PBE+D3(BJ) predicts that Al2TeSe (R3m) has an average volume per atom of 27 A^3/atom.
GW (G0W0@PBE) predicts that cubic strontium tin oxide (Pm$\bar{3}$m) has a calculated band gap E$_{g}$ of 2.3 eV. When SrSnO3 (Pnma) is measured, the band gap is 4.1 eV.
GGA-PBEsol gives CuSrOSe (Cmcm) a formation energy from the elements of -1.3 eV/atom.
GGA-PBEsol gives MoNbN$_{2}$ (P$\bar{6}$m2) (+2% biaxial strain in the (0001) plane) an average volume per atom of 10 A^3/atom.
GGA-PBE predicts that B20 CoGe (P213) has a G$_{H}$ of 69.42 GPa, a Hill Young's modulus E$_{H}$ of 178.8 GPa, an elastic stiffness constant C$_{11}$ of 212.6 GPa, an elastic stiffness constant C$_{12}$ of 104.3 GPa and an elastic stiffness constant C$_{44}$ of 82.00 GPa.
r2SCAN+D3(BJ) predicts that InAlAsSb (Pmm2) (+1.5% biaxial strain in the (100) plane) has an average volume per atom of 29 A^3/atom.
GGA-PBEsol gives InAg$_{2}$Au (P$\bar{6}$m2) a formation energy from the elements of 0.0 eV/atom.
GGA-PBE predicts that ordered Ta$_{0.5}$Nb$_{0.5}$C (P3m1) has a cell length a of 3.169 Å, a length of lattice vector c of 15.52 Å, a density ρ of 10.99 g/cc and a mean nearest-neighbor separation of 2.233 Å.
r²SCAN gives NiAl$_{2}$ (P$\bar{3}$m1) an electronic density of states near the Fermi level (within about 0.2 eV) of 0.359 states/eV per atom and a ⟨v$_{F}$⟩ of 6.611 10⁵ m/s.
GGA-PBE gives Nb$_{3}$HfN$_{4}$ (P$\bar{6}$m2) (-2.25% biaxial strain in the (10-10) plane) a calculated band gap E$_{g}$ of 0.0 eV.
PET-OMAD-S (machine-learned potential) gives Pt3Cd3Zn2 (Pmm2) (remark: without LO-TO splitting) a top zone-centre optical mode of 203 cm⁻¹.
GGA-PBEsol predicts that CrMgPBr (Pmm2) has an electronic density of states near the Fermi level (within about 0.2 eV) of 0.403 states/eV per atom, a ⟨v$_{F}$⟩ of 2.806 10⁵ m/s, a spin polarisation of the electronic states near the Fermi level of 100 % and a largest local magnetic moment (spin contribution) of 3.531 μB.
GGA-PBEsol gives CrBO3 (R-3c) a largest local magnetic moment (spin contribution) of 2.832 μB.
SevenNet-0 (machine-learned potential) gives Al$_{2}$GaAsSb$_{2}$ (P3m1) (-0.75% biaxial strain in the (0001) plane) an average volume per atom of 27 A^3/atom.
r2SCAN+D3(BJ) predicts that Au$_{5}$HI$_{4}$ (I4/mmm) has an electron band mass of 0.27 m₀.
PET-OMat-S (machine-learned potential) gives Zr5CAs4 (R-3m) (at 6 GPa) an average volume per atom of 18 A^3/atom.